First-principles data

Compound & Symmetry & Case & Method & Remark & Result & experiment \\
\hline
FeNi$_8$Pt$_3$ & #10 & - & EAM (force field) & - & bulk modulus 205 GPa & - \\
Br$_6$Rb$_2$Ta & #225 & - & WC & without LO-TO splitting & highest zone-center phonon 215 cm-1 & - \\
H$_6$PdSr & #166 & - & DFT-r2SCAN & - & theoretical band gap 2.21 eV & - \\
C$_6$H$_6$BrN & #11 & P = 6 GPa & HSE06+D3(BJ) & - & volume 8.6 Å³/atom & C6H6BrN (P21/m) at ambient pressure: volume = 11.43 Å³/atom (120 K, diffraction) \\